crystal  symmetry  system  functional  remark  result  observed
Ti2NiAu  P4mm, tetragonal  -  HSE06  -  calculated E_gap 0.00 eV  -
BaSrPBr(11-20) surface  R3m, rhombohedral  4.5 Å thick layer  HSE06  -  ionization potential 3.59 eV  -
rutile GeO2  P42/mnm  Se substituting for Ge, 1 in 16  HSE06  -  a-axis length 4.427 Å; c 2.881 Å; avg. dopant–NN distance (6 neighbors) 1.984 Å; change in cell volume per atom 1.521 %  -
TiNbCSn  P-3m1  neutral Ti-on-Nb antisite, 32-atom cell, from the pure elements  r2SCAN+SOC  doubtful: it includes the strain energy of another functional's geometry  ΔE_f -0.74 eV  -
NaBa4CuC2O10  I-42m  neutral O interstitial, 36-atom cell  SCAN+rVV10  doubtful  calculated largest gap near E_F 2.166 eV  -
BiNiF6  R-3, rhombohedral  Zn substituting for Ni, 1/4 substitution  MS0  doubtful: the cells may differ in a second way, such as a distortion that only some of them made, so their differences needn't come from the stated change  highest spin magnetic moment among all atomic sites 0.873 Bohr magnetons  -
Mo5Cr3N8  Pmm2, orthorhombic  neutral interstitial C, 32-atom simulation cell, with respect to the elemental phases  LDA  doubtful: it includes the strain energy of another functional's geometry  ΔE_f 2.28 eV  -
CdSnO3(1 0 0) surface  Pnma, orthorhombic  8.4 Å thick layer  GGA-PBEsol  -  ionization potential 6.49 eV  -
CsBr3  Pnma  (010) surface, 13.1 Å film  r2SCAN+SOC  -  electron affinity (EA) 3.76 eV  -
Y3PdZn3Ge2  P-62m, hexagonal  -  r2SCAN+D3(BJ)  -  enthalpy of formation -0.84 eV atom⁻¹  -
Ag2In2Te3S  C2  -  revTPSS  doubtful: it includes the strain energy of another functional's geometry  enthalpy of mixing ΔH_mix from the I-42d end members AgInTe2 and AgInS2 12.62 meV/atom  -
Ti3Ru2Cu  P4/mmm, tetragonal  neutral antisite Ti on the Ru sublattice, 24-atom supercell  HSE06  -  density of electronic states g(E) within roughly 0.4 eV on either side of the Fermi level 0.691 states/eV per atom  -
MnAlSi(1 1 0) surface  I4mm, tetragonal  10.6 Å thick layer  optPBE-vdW  -  calculated E_gap 0.00 eV  -
SrZnSb2  I4/mmm, tetragonal  -  PET-OMat-S (machine-learned potential)  -  cell volume per atom 28.4 A^3/atom  SrZnSb2 (Pnma): volume = 28.08 Å³/atom (diffraction)
YScZnIn  F-43m  -  HSE06  -  density of electronic states g(E) within roughly 0.2 eV on either side of the Fermi level 0.523 states/eV per atom; average Fermi velocity 4.390 10⁵ m/s  -
SrMnTeO6(11-20) surface  P312, trigonal  10.2 Å thick layer  GGA-PBEsol  -  electron affinity (EA) 5.34 eV  -
Pt2NiAgCu8  P2/m, monoclinic  -  HISS  -  density of electronic states g(E) within roughly 0.4 eV on either side of the Fermi level 0.245 states/eV per atom  -
orthorhombic ZnSiN2  -  Ag substituting for Zn, 1/8 substitution  HSE06  doubtful: it includes the strain energy of another functional's geometry  ΔE_sub 3.99 eV  -
ZrTiSn  I4/mmm  (001) surface, 7.8 Å film  GGA-PBEsol  -  electron work function 3.58 eV  -
hexagonal WC  -  -  LDA  -  density of electronic states g(E) within roughly 0.4 eV on either side of the Fermi level 0.168 states/eV per atom  -
GeTe  -  neutral Te vacancy defect in a sheet, 32-atom supercell, Te-rich conditions  HSE06  doubtful: it includes the strain energy of another functional's geometry  ΔE_f 2.35 eV  -
CoCu4Al5(1 0 0) surface  C2/m, monoclinic  20.0 Å thick layer  LDA  -  density of electronic states g(E) within roughly 0.2 eV on either side of the Fermi level 0.391 states/eV per atom  -
Sr2ZrAlO6  I4/mmm  -  HSEsol  -  density of electronic states g(E) within roughly 0.4 eV on either side of the Fermi level 0.354 states/eV per atom  -
Ni7PdSe8  P-3m1, trigonal  -  PBEsol+DMFT  -  largest long-lived d-shell local moment in the paramagnetic state 0.184 Bohr magnetons; maximum instantaneous local moment of a d shell 1.061 Bohr magnetons; quasiparticle mass enhancement 1.469  -
SrAg5Al7  Imm2, orthorhombic  -  GGA-PBEsol  -  density of electronic states g(E) within roughly 0.4 eV on either side of the Fermi level 0.254 states/eV per atom  -
Mn3Pt2Ni5  Pmmm, orthorhombic  -  GGA-PBEsol  -  density of electronic states g(E) within roughly 0.2 eV on either side of the Fermi level 1.235 states/eV per atom; spin polarisation of the electronic states near the Fermi level 15.82 %; Hill-averaged shear modulus G_H 74.26 GPa; modulus of elasticity (Hill average) 195.9 GPa; highest spin magnetic moment among all atomic sites 3.354 Bohr magnetons; VRH Poisson's ratio 0.319  -
ordered GeSe0.5Te0.5(0 1 0) surface  Cm, monoclinic  4.0 Å thick layer  r²SCAN  -  E_surf 0.23 J/m2  -
Hf2InTe4  P2/m, monoclinic  neutral antisite In on the Hf sublattice (site 2 of 2), 28-atom simulation cell, with respect to the elemental phases  optB88-vdW  doubtful: it includes the strain energy of another functional's geometry  ΔE_f 1.39 eV  -
Sr2Cu4ZnSi3  P-4m2, tetragonal  neutral Si vacancy defect (5-fold site), 30-atom supercell  GGA-PBEsol  -  density of electronic states g(E) within roughly 0.4 eV on either side of the Fermi level 0.412 states/eV per atom  -
K4AuCuP2  C2/m, monoclinic  -  r²SCAN  -  average nearest-neighbor distance around P (CN = 2) 2.319 Å  -
TiRhCoSn(1 1 0) surface  F-43m, cubic  6.5 Å thick layer  rVV10  not the ground state; doubtful: it includes the strain energy of another functional's geometry  E_surf 1.47 J/m2  -
Sr2CuFeO3S(1 0 0) surface  P4/nmm, tetragonal  7.7 Å thick layer  HSE06  doubtful: a reported test of magnetic order or of stability may not show what is said of it  net magnetic moment μ 0.62 Bohr magnetons per atom  -